Simulation summary

- InAl$_{3}$As$_{3}$Sb in Amm2, #38: DFT-LDA calculated largest energy gap near the Fermi level 0.380 eV, calculated E$_{gap}$ (HOMO-LUMO) 0.380 eV
- LaCO in C2/m, #12, titanium at the lanthanum position, 1 of 8 replaced: B3LYP calculated largest energy gap near the Fermi level 3.206 eV, cell spin magnetic moment 1 μ_B, largest local magnetic moment (spin contribution) 0.062 μ_B
- La$_{2}$Cd$_{2}$PSbO$_{2}$ in P4mm, #99: hybrid DFT (HSE06) calculated largest energy gap near the Fermi level 1.405 eV, calculated E$_{gap}$ (HOMO-LUMO) 1.405 eV
- Pb$_{4}$SSe$_{3}$ in P$\bar{1}$, #2, antimony at the sulfur position, 1 of 4 replaced: hybrid DFT (HSE06) calculated largest energy gap near the Fermi level 0.548 eV, calculated E$_{gap}$ (HOMO-LUMO) 0.000 eV
- WSSe in P$\bar{6}$m2, #187, bismuth at the selenium position, 12.5% Bi doping: HSE12 (remark: doubtful: the k-mesh, or the interpolation on it, may be too coarse) calculated largest energy gap near the Fermi level 0.474 eV [experiment: WSSe (P3m1): optical gap = 1.9 eV (film, 1 layer, 0 K, photoluminescence)]
- K$_{3}$InCl$_{6}$ in R$\bar{3}$, #148, neutral potassium vacancy defect (site 2 of 2), 30 atoms/cell: DD-RSH-CAM calculated largest energy gap near the Fermi level 5.783 eV, calculated E$_{gap}$ (HOMO-LUMO) 1.076 eV, cell spin magnetic moment 1 μ_B, largest local magnetic moment (spin contribution) 0.290 μ_B
- C2A (Ca$_{2}$Al$_{2}$O$_{5}$) in Ima2, #46, palladium at the calcium position, 25% Pd doping: DFT (PBEsol) (remark: doubtful) calculated largest energy gap near the Fermi level 1.456 eV
- MgBeSi$_{2}$P$_{4}$ in I$\bar{4}$, #82, tin at the silicon position (site 2 of 2), 1 of 10 replaced: DFT (PBEsol) calculated largest energy gap near the Fermi level 1.143 eV, calculated E$_{gap}$ (HOMO-LUMO) 1.143 eV
- sillimanite (Al$_{2}$SiO$_{5}$), manganese at the aluminum position (6-fold site), 1 of 8 replaced: hybrid DFT (HSE06) calculated largest energy gap near the Fermi level 3.340 eV, calculated E$_{gap}$ (HOMO-LUMO) 3.340 eV, cell spin magnetic moment 4 μ_B, largest local magnetic moment (spin contribution) 3.489 μ_B [experiment: undoped Al2SiO5 (Pnma): band gap = 9.1 eV (single crystal, XPS valence edge plus core-level electron energy loss onset)]
- In$_{5}$Ga$_{2}$P$_{4}$As$_{3}$ in Cm, #8, neutral arsenic vacancy defect (next to 1 Ga and 3 In), 42 atoms/cell: hybrid DFT (HSE06) calculated largest energy gap near the Fermi level 1.060 eV, calculated E$_{gap}$ (HOMO-LUMO) 0.000 eV
- CsRbAuP in Amm2, Ge substituting for P (6-fold site), 1 in 8: AK13 calculated largest energy gap near the Fermi level 1.420 eV, calculated E$_{gap}$ (HOMO-LUMO) 1.420 eV
- mercurous sulphate (Hg$_{2}$SO$_{4}$) in P2/c, #13, neutral sulfur vacancy defect, 28 atoms/cell: DFT-LDA calculated largest energy gap near the Fermi level 0.924 eV, calculated E$_{gap}$ (HOMO-LUMO) 0.700 eV
- MgZn$_{3}$Si$_{2}$O$_{8}$ in C2, #5: B3LYP calculated largest energy gap near the Fermi level 5.310 eV, calculated E$_{gap}$ (HOMO-LUMO) 5.310 eV
- Ca2HfPbO6 in P21/c: DFT (PBEsol) calculated largest energy gap near the Fermi level 2.431 eV, calculated E$_{gap}$ (HOMO-LUMO) 2.431 eV
- In$_{2}$Al$_{3}$As$_{4}$Sb in I$\bar{4}$m2, #119: hybrid DFT (HSE06) calculated largest energy gap near the Fermi level 1.361 eV, calculated E$_{gap}$ (HOMO-LUMO) 1.361 eV
- scheelite-type barium tungsten oxide in I4$_{1}$/a, #88: hybrid DFT (HSE06) calculated largest energy gap near the Fermi level 6.419 eV, calculated E$_{gap}$ (HOMO-LUMO) 6.419 eV
- Pb$_{4}$CdSTe$_{4}$ in C2/m, #12: revPBE0 (remark: doubtful: the k-points may have missed a band edge, or a crossing of bands) calculated largest energy gap near the Fermi level 1.541 eV, calculated E$_{gap}$ (HOMO-LUMO) 1.541 eV
- BeCd$_{3}$S$_{4}$ in I$\bar{4}$2m, #121, gallium at the cadmium position (site 2 of 2), 1 of 12 replaced: hybrid DFT (HSE06) calculated largest energy gap near the Fermi level 2.511 eV, calculated E$_{gap}$ (HOMO-LUMO) 0.000 eV
- Al$_{2}$AsSb in Pmm2, #25, silicon at the antimony position (site 1 of 2), 1 of 12 replaced: DFT (PBEsol) calculated largest energy gap near the Fermi level 0.439 eV, calculated E$_{gap}$ (HOMO-LUMO) 0.000 eV
- arsenic(III) selenide (As$_{2}$Se$_{3}$) in C2/m, #12: hybrid DFT (HSE06) calculated largest energy gap near the Fermi level 1.138 eV, calculated E$_{gap}$ (HOMO-LUMO) 1.138 eV [experiment: As2Se3 (amorphous): optical gap = 1.8 eV (300 K, optical absorption)]
- Y2C3N6 in C2/m, Mn substituting for Y, 12.5% Mn: DD-r2SCANH calculated largest energy gap near the Fermi level 2.260 eV, calculated E$_{gap}$ (HOMO-LUMO) 1.991 eV, cell spin magnetic moment 4 μ_B, largest local magnetic moment (spin contribution) 3.859 μ_B
- Cd$_{5}$Zn$_{3}$Se$_{8}$ in P3m1, #156, neutral antisite cadmium on the zinc sublattice (site 3 of 3), 48 atoms/cell: DSH+SOC calculated largest energy gap near the Fermi level 1.968 eV, calculated E$_{gap}$ (HOMO-LUMO) 1.968 eV
- InGa$_{6}$AlN$_{8}$ in F$\bar{4}$3m, #216, neutral copper interstitial, 32 atoms/cell: DFT (PBEsol) calculated largest energy gap near the Fermi level 1.196 eV, calculated E$_{gap}$ (HOMO-LUMO) 0.000 eV
- TeO3 in R-3c: RS-DDH calculated largest energy gap near the Fermi level 3.343 eV, calculated E$_{gap}$ (HOMO-LUMO) 3.343 eV [experiment: band gap = 3.25 eV (VF3-type rhombohedral (phase I, beta-TeO3), powder)]